Computed values

Q: What does r2SCAN give for Eu2YO4Br (R-3m, No. 166) (remark: the magnetic order is undecided)?
A: The magnetic moment is 1.5 μB per atom.

Task: estimate the PBE result for LuSi (lutetium monosilicide) (Pnma, No. 62).
Answer: calculated band gap 0.0 eV
Experiment gives LuSi (Cmcm) a band gap of 0 eV (metallic, no gap).

Task: estimate the PBE result for the (111) facet of ThNi (Cmcm, No. 63) (no spin).
Answer: work function 3.1 eV

Task: estimate the r2SCAN+rVV10 result for TaTe2I2 (P-1, No. 2).
Answer: magnetic moment 0.0 μB per atom

Task: estimate the r2SCAN+rVV10 result for Ruddlesden-Popper Ba2ZrO4 (I4/mmm).
Answer: volume 17 Å³ per atom
In the lab, it shows a volume of 17.16 Å³/atom (diffraction).

Q: What does r2SCAN give for Sr6Mg7H26 (C2/m, No. 12)?
A: The formation energy is -0.5 eV per atom.

Task: estimate the r2SCAN result for Pt3Cu2Zn (P-3m1, No. 164).
Answer: formation energy -0.3 eV per atom

Q: What does PBE give for Ni3Ge with 5% V for Ge?
A: The antiphase boundary energy on the glide plane is 466 mJ/m², the antiphase boundary energy on the cross-slip plane is 434 mJ/m² and the change of the lattice constant by the solute is -0.133 %.

Task: estimate the PBEsol result for the −1%-strained heterostructure on GaN with the barrier sequence (AlN)_11(GaN)_2, a top contact of NbN and In incorporated in channel plane 2 (remark: planes in order from the GaN).
Answer: sheet density 31.2 10¹²/cm², mean barrier height 1.65 eV, least buckling of a nitride plane 0.57 Å, depth of the electron gas 3.54 Å and subband splitting 0.960 eV

Q: What does r2SCAN give for KCdPO4 (P63, No. 173)?
A: The formation energy is -2.2 eV per atom.

Task: estimate the PBE result for ThUAl6 (Fm-3m, No. 225).
Answer: magnetic moment 0.3 μB per atom

Task: estimate the r2SCAN result for Bi9Zn2Br9 (P321, No. 150).
Answer: magnetic moment 0.0 μB per atom